α-Si3N4 (P31c)
functional: MACE-MPA-0+D3(BJ) (machine-learned potential)
formation energy: -1.28 eV/atom
observed: formation enthalpy = -828.7 kJ/mol, or -1.227 eV/atom (powder, 298.15 K, fluorine combustion calorimetry)